Calculated properties

r2SCAN meta-GGA gives FeCoNi₂ (space group P4/mmm) a largest site-resolved magnetic moment of 2.99 μB, a magnetisation μ0M of 0.40 T and an abs((N_↑ − N_↓)/(N_↑ + N_↓)) at EF of 7 %.
r²SCAN+U gives CuMgTiO4 (space group Imma) a largest site-resolved magnetic moment of 0.70 μB, a magnetisation μ0M of 0.00 T and an energy of the lowest non-ferromagnetic order relative to the ferromagnetic state of -1 meV per magnetic atom.
r²SCAN+rVV10 predicts that CuCrS2 (space group P21/m) has a largest site-resolved magnetic moment of 2.65 μB, a magnetisation μ0M of 0.00 T and an energy of the lowest non-ferromagnetic order relative to the ferromagnetic state of -28 meV per magnetic atom. When CuCrS2 (R3m) is measured, the ordered moment is 2.37 μB (for Cr, by neutron diffraction).
r²SCAN+U+rVV10 gives MnZr₂Cl₆ (space group P3̄m1) a largest site-resolved magnetic moment of 4.43 μB, a magnetisation μ0M of 0.00 T and an energy of the lowest non-ferromagnetic order relative to the ferromagnetic state of -12 meV per magnetic atom.
r²SCAN+U gives K15NaNi8O16 (space group P4/mmm) a largest site-resolved magnetic moment of 1.37 μB, a magnetisation μ0M of 0.00 T and an energy of the lowest non-ferromagnetic order relative to the ferromagnetic state of -7 meV per magnetic atom.
r²SCAN+U predicts that VF₂ (space group Pmn2₁) (remark: the magnetic order is undecided) has a largest site-resolved magnetic moment of 2.28 μB, a magnetisation μ0M of 0.00 T and an energy of the lowest non-ferromagnetic order relative to the ferromagnetic state of -5 meV per magnetic atom.
r2SCAN meta-GGA gives Zr₂MnNi₃Sb₃ (space group Imm2) a largest site-resolved magnetic moment of 4.16 μB, a magnetisation μ0M of 0.00 T, an abs((N_↑ − N_↓)/(N_↑ + N_↓)) at EF of 0.00 % and an energy of the lowest non-ferromagnetic order relative to the ferromagnetic state of -7 meV per magnetic atom.
r²SCAN+U gives NiCo₂(AsO₄)₂ (space group Cmce) a largest site-resolved magnetic moment of 2.59 μB, a magnetisation μ0M of 0.00 T and an energy of the lowest non-ferromagnetic order relative to the ferromagnetic state of -5 meV per magnetic atom.
r²SCAN+U gives CrTaO₄ (space group P2/m) (remark: the magnetic order is undecided) a largest site-resolved magnetic moment of 2.46 μB and a magnetisation μ0M of 0.17 T.
r²SCAN+U+rVV10 gives V3O7 (space group Pmm2) (remark: the magnetic order is undecided) a largest site-resolved magnetic moment of 0.41 μB, a magnetisation μ0M of 0.10 T, an abs((N_↑ − N_↓)/(N_↑ + N_↓)) at EF of 100 % and an energy of the lowest non-ferromagnetic order relative to the ferromagnetic state of 0.2 meV per magnetic atom.
r2SCAN meta-GGA gives Co₂TaAl (space group Fm3̄m) a largest site-resolved magnetic moment of 1.18 μB, a magnetisation μ0M of 0.45 T, an abs((N_↑ − N_↓)/(N_↑ + N_↓)) at EF of 100 % and an energy of the lowest non-ferromagnetic order relative to the ferromagnetic state of 131 meV per magnetic atom. As measured, it has an ordered moment of 0.75 μB (for Co) and a saturation moment per atom of 0.375 μB (L2_1).
r2SCAN meta-GGA predicts that CuCl₂ (space group Pnnm) has a largest site-resolved magnetic moment of 0.57 μB, a magnetisation μ0M of 0.00 T and an energy of the lowest non-ferromagnetic order relative to the ferromagnetic state of -5 meV per magnetic atom. In the lab, CuCl2 (C2/m) shows an ordered moment of 0.5 μB (for Cu, at 2 K, by neutron diffraction, on a powder).
r2SCAN meta-GGA predicts that VMnCo₂Sb₂ (space group P4̄m2) has a largest site-resolved magnetic moment of 3.86 μB, a magnetisation μ0M of 0.48 T, an abs((N_↑ − N_↓)/(N_↑ + N_↓)) at EF of 100 % and an energy of the lowest non-ferromagnetic order relative to the ferromagnetic state of 17 meV per magnetic atom.
r2SCAN meta-GGA gives Bi₂PtAuO₇ (space group Imma) (remark: the magnetic order is undecided) a largest site-resolved magnetic moment of 0.40 μB, a magnetisation μ0M of 0.08 T, an abs((N_↑ − N_↓)/(N_↑ + N_↓)) at EF of 95 % and an energy of the lowest non-ferromagnetic order relative to the ferromagnetic state of 4 meV per magnetic atom.
r2SCAN meta-GGA gives DyMgNi₄ (space group F4̄3m) (remark: 4f moments left out; the magnetic order is undecided) a largest site-resolved magnetic moment of 0.08 μB, a magnetisation μ0M of 0.03 T, an abs((N_↑ − N_↓)/(N_↑ + N_↓)) at EF of 10 % and an energy of the lowest non-ferromagnetic order relative to the ferromagnetic state of 0.0 meV per magnetic atom.
r2SCAN meta-GGA gives MnCo₃Al₂ (space group P4/mmm) a largest site-resolved magnetic moment of 3.17 μB, a magnetisation μ0M of 0.00 T, an abs((N_↑ − N_↓)/(N_↑ + N_↓)) at EF of 0.00 % and an energy of the lowest non-ferromagnetic order relative to the ferromagnetic state of -5 meV per magnetic atom.
r2SCAN meta-GGA gives Sc₆Fe₁₆Ga₇Si (space group Fm3̄m) a largest site-resolved magnetic moment of 2.88 μB, a magnetisation μ0M of 1.08 T, an abs((N_↑ − N_↓)/(N_↑ + N_↓)) at EF of 23 % and an energy of the lowest non-ferromagnetic order relative to the ferromagnetic state of 6 meV per magnetic atom.
r2SCAN meta-GGA predicts that GdRuBe₂B₂ (space group Pbam) has a largest site-resolved magnetic moment of 6.99 μB, a magnetisation μ0M of 1.13 T, an abs((N_↑ − N_↓)/(N_↑ + N_↓)) at EF of 19 % and an energy of the lowest non-ferromagnetic order relative to the ferromagnetic state of 6 meV per magnetic atom.
r2SCAN meta-GGA gives FeAlN₂ (space group I4̄2d) a largest site-resolved magnetic moment of 3.35 μB, a magnetisation μ0M of 0.00 T and an energy of the lowest non-ferromagnetic order relative to the ferromagnetic state of -579.4 meV per magnetic atom.
r2SCAN meta-GGA gives NpB₄ (space group P4/mbm) a largest site-resolved magnetic moment of 3.31 μB, a magnetisation μ0M of 0.00 T, an abs((N_↑ − N_↓)/(N_↑ + N_↓)) at EF of 0.00 % and an energy of the lowest non-ferromagnetic order relative to the ferromagnetic state of -158 meV per magnetic atom.
r2SCAN meta-GGA predicts that Fe₆SiB₂ (space group Immm) has a largest site-resolved magnetic moment of 2.53 μB, a magnetisation μ0M of 1.76 T, an abs((N_↑ − N_↓)/(N_↑ + N_↓)) at EF of 39 % and an energy of the lowest non-ferromagnetic order relative to the ferromagnetic state of 95 meV per magnetic atom.
r²SCAN+U predicts that Cu₄ZnTa₃O₁₂ (space group R3) has a largest site-resolved magnetic moment of 0.69 μB, a magnetisation μ0M of 0.00 T and an energy of the lowest non-ferromagnetic order relative to the ferromagnetic state of -7 meV per magnetic atom.
r2SCAN meta-GGA predicts that MgCo (space group Fd3̄m) has a largest site-resolved magnetic moment of 1.99 μB, a magnetisation μ0M of 0.61 T, an abs((N_↑ − N_↓)/(N_↑ + N_↓)) at EF of 51 % and an energy of the lowest non-ferromagnetic order relative to the ferromagnetic state of 74 meV per magnetic atom.
r²SCAN+U predicts that K2FeO4 (space group Pnma) (remark: the magnetic order is undecided) has a largest site-resolved magnetic moment of 1.42 μB, a magnetisation μ0M of 0.00 T and an energy of the lowest non-ferromagnetic order relative to the ferromagnetic state of -1 meV per magnetic atom.
r²SCAN+U predicts that MnV2O6 (space group C2/m) (remark: the magnetic order is undecided) has a largest site-resolved magnetic moment of 4.10 μB, a magnetisation μ0M of 0.50 T and an energy of the lowest non-ferromagnetic order relative to the ferromagnetic state of 0.0 meV per magnetic atom.
r²SCAN+U gives Gd₂Bi₂Ti₃O₁₂ (space group Pc) a largest site-resolved magnetic moment of 6.86 μB, a magnetisation μ0M of 0.00 T and an energy of the lowest non-ferromagnetic order relative to the ferromagnetic state of -1 meV per magnetic atom.
r2SCAN meta-GGA gives MnCrNbO₆ (space group P4₂nm) a largest site-resolved magnetic moment of 2.51 μB, a magnetisation μ0M of 0.00 T and an energy of the lowest non-ferromagnetic order relative to the ferromagnetic state of -15 meV per magnetic atom.
r²SCAN+U predicts that KBa2FeGe2O8 (space group P-3m1) has a largest site-resolved magnetic moment of 4.07 μB, a magnetisation μ0M of 0.00 T and an energy of the lowest non-ferromagnetic order relative to the ferromagnetic state of -9 meV per magnetic atom.
r2SCAN meta-GGA predicts that FeZnGa2 (space group P42/mnm) has a largest site-resolved magnetic moment of 1.69 μB, a magnetisation μ0M of 0.00 T, an abs((N_↑ − N_↓)/(N_↑ + N_↓)) at EF of 0.00 % and an energy of the lowest non-ferromagnetic order relative to the ferromagnetic state of -9 meV per magnetic atom.
r²SCAN+U gives Ta₂V₄O₉ (space group C2/c) a largest site-resolved magnetic moment of 2.05 μB, a magnetisation μ0M of 0.00 T and an energy of the lowest non-ferromagnetic order relative to the ferromagnetic state of -198 meV per magnetic atom.
r2SCAN meta-GGA predicts that ScV(BO₃)₂ (space group R3̄) (remark: the magnetic order is undecided) has a largest site-resolved magnetic moment of 1.58 μB, a magnetisation μ0M of 0.25 T and an energy of the lowest non-ferromagnetic order relative to the ferromagnetic state of 0.0 meV per magnetic atom.
r²SCAN+rVV10 gives LaY₅Te₄ (space group R3̄m) (remark: the magnetic order is undecided) a largest site-resolved magnetic moment of 0.34 μB, a magnetisation μ0M of 0.00 T and an abs((N_↑ − N_↓)/(N_↑ + N_↓)) at EF of 0.00 %.